orthorhombic MoReS4 (space group Pmmn), sheet, 2 layers
functional: PBE+D3(BJ)
WF: 4.39 eV

calcium diantimonide, (010) film, about 9 Å thick
functional: HSE06+D3(BJ)
remark: doubtful: this k-mesh is coarse for a metal
WF: 3.89 eV

orthorhombic W2Co2BP (space group Pmn21), (010) facet, 17.5 Å film
functional: PW91
WF: 5.00 eV

trigonal TaWN2 (space group P3m1), (11-20) facet, 7.6 Å film
functional: GGA-PBEsol
WF: 3.73 eV

antimony(III) selenide, neutral point defect V_Sb (3-fold site) in a sheet, 30-atom cell
functional: GGA-PBE
remark: doubtful
WF: 5.28 eV

orthorhombic PdNi2 (space group Immm), (010) facet, 7.0 Å film
functional: GGA-PBEsol
WF: 5.03 eV

rock-salt scandium(III) nitride (space group Fm-3m), (110) facet, 7.9 Å film
functional: GGA-PBEsol
WF: 3.18 eV

Al2CS (space group R-3m), (11-20) surface, 4.8 Å film
functional: PBE+D4
WF: 4.11 eV

bcc Fe (space group Im-3m), (111) surface, 9.0 Å film
functional: GGA-PBEsol
WF: 3.98 eV
observed: work function 4.81 eV ((111) face)

AuGa2, (111) film, about 7 Å thick, with In for the outermost Ga
functional: r²SCAN
WF: 3.96 eV

B27 titanium monosilicide, (100) facet, 16.3 Å film
functional: DFT-LDA
WF: 3.19 eV

orthorhombic MnFe2Ni (space group Pmmm), (110) facet, 4.1 Å film
functional: GGA-PBE
WF: 4.25 eV

tetragonal NaPb (space group P4/mmm), (110) facet, 11.9 Å film
functional: r²SCAN
WF: 3.06 eV

FeSi-type osmium monosilicide (space group P213), (001) facet, 4.8 Å film
functional: vdW-DF2
WF: 5.01 eV

L1₁-ordered PtCu, (11-20) facet, 9.6 Å film
functional: GGA-PBEsol
WF: 4.93 eV

monoclinic Co2AgCu4 (space group C2/m), (100) facet, 10.5 Å film
functional: r²SCAN
WF: 4.56 eV

HfSeTe, sheet, under +2% of biaxial strain in its plane
functional: GGA-PBEsol
WF: 4.78 eV

trigonal NbWC (space group P3m1), (11-20) facet, 6.2 Å film
functional: GGA-PBEsol
WF: 3.96 eV

Mg5Au (space group R32), (10-10) surface, 9.3 Å film
functional: r²SCAN
WF: 3.57 eV

tellurium-I, (0001) facet, 9.9 Å film
functional: SCAN
WF: 4.61 eV
observed: Te (P3121): work function 4.8 eV (approximate value)

monoclinic Ta3S5Te (space group Cm), sheet, 2 layers
functional: PBE+D3(BJ)
remark: doubtful
WF: 5.28 eV

FeSi-type ruthenium monosilicide, (001) facet, 11.8 Å film
functional: r2SCAN+D3(BJ)-ATM
WF: 4.63 eV

orthorhombic Co3Fe2Ni (space group Pmm2), (110) facet, 8.1 Å film
functional: GGA-PBE
WF: 4.70 eV

monoclinic ZrPtSe3Te (space group Cm), sheet, 1 layer
functional: PBE+D3(BJ)
remark: doubtful
WF: 4.53 eV